Compound; Symmetry; System; Method; Remark; Result; experiment
Cd3S2Te; Cm; P1 atomic arrangement; hybrid DFT (HSE06); -; energy relative to the Imm2 order 11.38 meV/atom; -
Ba2Sr2Se3Te; I4/mmm; at 2 GPa; DFT-PBEsol; -; mean electron effective mass 0.34 electron masses; -
CaZnO2; Pmmn; biaxially strained by -2.4% in the (001) plane; DFT-PBEsol; -; mean electron effective mass 0.31 electron masses; -
SiI3; R-3; -; HSE06+D3; -; theoretical band gap 3.99 eV; -
Rb2Al2BiAsH2; Pm; -2.4% strain along [010], no Poisson relaxation; N12-SX; -; theoretical band gap 2.14 eV; -
C10H6P4O4; Fmmm; -; DFT (r2SCAN); doubtful: it includes the strain energy of another functional's geometry; formation energy -0.21 eV per atom; -
Ca2PdCuP2; P-6m2; -; PET-OMAD-S (machine-learned potential); -; bulk modulus 81 GPa; -
RbPrS2; R-3m; +1.5% biaxial strain in the (0001) plane; DFT-PBEsol; doubtful: the cell may not be fully relaxed; volume 28.7 Å³ per atom; unstrained RbPrS2 (R-3m): volume = 29.44 Å³/atom (293 K, diffraction)
Ta6VCrMn8; I4/mmm; -; DFT-PBEsol; -; volume 13.2 Å³ per atom; -
ErPtSb; F-43m; -; DFT (r2SCAN); -; "density of states within about 0.4 eV of the Fermi level 1.403 states/eV per atom; spin polarisation near the Fermi level -95.10 %; largest spin moment on one atom 2.877 μB"; -
WV2CN2; I4/mmm; -; DFT (r2SCAN); doubtful: it includes the strain energy of another functional's geometry; formation energy -0.60 eV per atom; -
Cd2Zn3Se5; I-4m2; -; RS-DDH; -; theoretical band gap 1.89 eV; -
Ti2Co3Ir; R-3m; +2.25% shear strain between [11-20] and [0001]; DFT (r2SCAN); -; "density of states within about 0.2 eV of the Fermi level 1.326 states/eV per atom; energy relative to the unstrained cell 2.370 meV/atom; shear stress 2.614 GPa"; -
Li2SnGeSe4; I-42m; -; DFT-PBEsol; -; formation energy -0.67 eV per atom; -
Na2ZnSiTe4; I-4; -; DFT (r2SCAN); -; formation energy -0.62 eV per atom; -
Ni4Au3In3; P2/m; -; MACE-MPA-0 (machine-learned potential); -; bulk modulus 101 GPa; -
CaSn2Bi2; R-3m; -; PET-OMAD-S (machine-learned potential); -; lowest optical phonon at the zone centre (negative if imaginary) 47.62 cm⁻¹; -
BaCo3Cu2; P6/mmm; -; HSEsol; -; theoretical band gap 0.00 eV; -
Rb2SrCdAs2; P-4m2; -; vdW-DF3-opt2; -; volume 32.8 Å³ per atom; -
AgNi2IO6; R3; +2% biaxial strain in the (0001) plane; HISS; not the ground state; volume 11.7 Å³ per atom; -
Co2FePd; P4/nmm; -; DFT (LDA); -; theoretical band gap 0.00 eV; -
Li2HgSiSe4; Pmn21; -; DFT-PBEsol; -; formation energy -0.71 eV per atom; -
Pd3Ag2Bi; Cmmm; in the unit cell of Pd3Ag2Sn; DFT-PBEsol; -; density of states within about 0.2 eV of the Fermi level 0.411 states/eV per atom; -
UWN4; P4/mmm; biaxially strained by +1.5% in the (001) plane; DFT-PBEsol; -; "density of states within about 0.2 eV of the Fermi level 0.463 states/eV per atom; energy relative to the unstrained cell 9.667 meV/atom; mean in-plane stress, positive in tension 9.071 GPa"; -
ScAl3BN5; Cm; in the unit cell of GaAl3BN5; hybrid DFT (HSE06); -; theoretical band gap 3.53 eV; -
Fe2CoNiGe8; Immm; +1.6% biaxial strain in the (010) plane, other dimensions held; DFT-PBEsol; -; net magnetic moment 0.10 μB per atom; -
CoGaGe; P4/nmm; -; DFT (LDA); doubtful: the smearing may have much effect on the result; largest spin moment on one atom 0.000 μB; -
C6H5BrN2; P-1; -; HSE06+D3; -; theoretical band gap 3.03 eV; -
BaSr3O8; Fmmm; [001] axis strained uniaxially by -3%; vdW-DF; -; theoretical band gap 1.82 eV; -
CaAg2SnS4; I-42m; -; mBJ; -; theoretical band gap 2.02 eV; -
Mg3ZnO4; Cmmm; -; hybrid DFT (HSE06); -; mean electron effective mass 0.32 electron masses; -
Bi3PTe6; R3m; -; SCAN+rVV10; -; theoretical smallest direct gap 0.193 eV; -